PBE+D3(BJ) run on Zn2SeTe (P3m1) finished: V/N = 25 Å³/atom
DFT (LDA) run on orthorhombic SnSe (Pnma) finished: V/N = 26 Å³/atom [expt.: SnSe (Fm-3m): volume 27.27 Å³/atom (diffraction)]